monoclinic In3Sc2YN6 (space group No. 8) by GGA-PBEsol => lattice constant a 16.88 Å, lattice constant b 3.292 Å, lattice constant c 5.653 Å, density 6.808 g/cm³, mean distance to the nearest neighbour 2.269 Å, β of the conventional cell 109.4 °
InGaBiF (space group P63mc) by PBE+D3(BJ) => volume 27.9 Å³/atom
Fe2OS (space group C2/m) by GGA-PBE (remark: doubtful: it includes the strain energy of another functional's geometry) => formation energy -0.48 eV/atom
rhombohedral Zr3CN (space group No. 161), ε_biax = +1% in the (0001) plane by PET-OMat-S (machine-learned potential) => volume 15.2 Å³/atom
HfTiW2Mo2 (space group Imm2), -2% biaxial strain in the (001) plane by WC => density of states within about 0.2 eV of the Fermi level 0.493 states/eV per atom, energy relative to the unstrained cell 13.19 meV/atom, mean in-plane stress, positive in tension -6.185 GPa
β-GaAlO3 (space group C2/m), +2.4% biaxial strain in the (010) plane, other dimensions held by HSE06@PBE => calculated band gap 4.35 eV [observed: GaAlO3 (alloy, R-3c): band gap 6.45 eV (film, XPS energy-loss onset)]
rock-salt lead monoselenide (space group No. 225) by GW (G0W0@PBE) => calculated band gap 0.59 eV [observed: band gap 0.28 eV (300 K)]
wurtzite zinc telluride (space group No. 186), ε_biax = +1.6% in the (0001) plane by GGA-PBE (remark: without LO-TO splitting) => highest zone-center phonon 166 cm-1 [observed: unstrained ZnTe (zinc blende, F-43m): highest zone-centre phonon 177 cm⁻¹ (single crystal, 300 K, off-resonance Raman)]
rhombohedral perovskite lanthanum gallium oxide, (0001) in-plane biaxial strain of +2.4%, no out-of-plane cell relaxation by GGA-PBE => lowest optical phonon at the zone centre (negative if imaginary) 39.87 cm⁻¹
cubic TiWV2 (space group No. 225) by GGA-PBEsol => bulk modulus 203 GPa
Sn3CdO4, atomically thin sheet by LAK (remark: doubtful) => electron affinity 4.00 eV
cubic aluminium arsenide by GFN1-xTB (tight binding) => volume 21.7 Å³/atom [observed: volume 22.67 Å³/atom (diffraction)]
trigonal SnMnBa2O6 (space group No. 164), -1% uniaxial strain parallel to [0001] by GGA-PBE => calculated band gap 1.63 eV
trigonal Cr2Mo2CN3 (space group No. 156), (10-10) in-plane biaxial strain of +1.5%, no out-of-plane cell relaxation by r²SCAN (remark: doubtful) => density of states within about 0.2 eV of the Fermi level 0.480 states/eV per atom
tetragonal Zr2PbBaO6 (space group No. 123), -1.5% uniaxial strain parallel to [110] by PET-OMat-S (machine-learned potential) => energy relative to the unstrained cell 2.199 meV/atom, uniaxial stress, positive in tension -3.139 GPa
cubic tungstia, +1.2% uniaxial strain parallel to [111] by r²SCAN => calculated band gap 0.90 eV [observed: unstrained WO3 (P21/c): band gap 2.75 eV (crystalline)]
cubic HgCs2Te (space group No. 225) by HSE => calculated smallest direct gap 2.472 eV
MgO (space group F-43m) by SCAN => energy relative to the rocksalt structure 151.6 meV/atom
GeBiSbTe4 (space group I-4m2) by PET-MAD-S 1.6 (machine-learned potential) => volume 32.9 Å³/atom
Fe2Co2Ni (space group R3m) by MEAM (force field) => volume 11.3 Å³/atom
TaNbC2 (space group R-3m), +1.5% uniaxial strain along [0001] by MACE-MPA-0 (machine-learned potential) => energy relative to the unstrained cell 3.265 meV/atom, uniaxial stress, positive in tension 6.167 GPa
tetragonal Ir4Mn3MgLi8 (space group No. 111) by GGA-PBE => formation energy -0.10 eV/atom
4H-zinc monosulfide by GGA-PBEsol (remark: without LO-TO splitting) => highest zone-center phonon 337 cm-1 [observed: ZnS (F-43m): highest zone-centre phonon 278 cm⁻¹ (at 16 K, by Raman scattering)]
monoclinic ordered Mg0.5Zn0.5O (space group No. 6), ε_biax = +1% in the (010) plane by GGA-PBEsol => calculated smallest direct gap 1.594 eV [observed: Mg0.5Zn0.5O (alloy, P63mc): band gap 4.5 eV (film)]
TaNiAl2 (space group I-4m2), +1% uniaxial strain along [110] by EAM (force field) (remark: doubtful: it relaxed to a cell whose proportions differ from the given one's by over 8%) => volume 15.2 Å³/atom
trigonal Se (space group P3121) by GGA-PBE (remark: doubtful: it relaxed to a cell whose proportions differ from the given one's by over 8%) => shear modulus (Hill average) 15.46 GPa, Young's modulus (Hill average) 38.35 GPa, elastic constant C11 31.25 GPa, elastic constant C12 9.71 GPa, elastic constant C13 23.44 GPa [observed: shear modulus 6.6 GPa (trigonal gray, polycrystal), Young's modulus 23.4 GPa (hexagonal, isotropic average from single-crystal elastic constants, ultrasonics), C11 18.7 GPa (hexagonal, single crystal, 300 K), C12 6.6 GPa (single crystal), C13 20.2 GPa (at room temperature, on a single crystal)]
tausonite (strontium titanium trioxide), ε_biax = +1% in the (001) plane by GGA-PBEsol => energy relative to the unstrained cell 2.551 meV/atom, mean in-plane stress, positive in tension 3.699 GPa
cubic BiAlCa2O6 (space group No. 225), pressurized to 6 GPa by GGA-PBE => calculated band gap 1.10 eV
orthorhombic Cu7MnSb4 (space group No. 38) by GGA-PBE => formation energy 0.02 eV/atom
rhombohedral SrAg4SbBi (space group No. 160) by GGA-PBE => density of states within about 0.2 eV of the Fermi level 0.189 states/eV per atom
Heusler MnNi2Sn (space group Fm-3m) by PET-OMat-S (machine-learned potential) => volume 13.8 Å³/atom [observed: volume 13.91 Å³/atom (diffraction)]
hexagonal ordered InSe0.5S0.5 (space group No. 187), ε_biax = +0.8% in the (0001) plane by PBE+D3(BJ) => volume 27.9 Å³/atom